Computed values

compound; symmetry; method; V/N [Å3/atom]; experimental value
Lu2PoO2; I4/mmm; r²SCAN+rVV10; 18; -
hexagonal La2O3; P-3m1; r2SCAN; 16; La2O3 (Ia-3): volume = 18.62 Å³/atom (diffraction)
Dy3Ni6Si2; Im-3m; r2SCAN; 15; -
AcGaO3; R-3c; r2SCAN; 12; -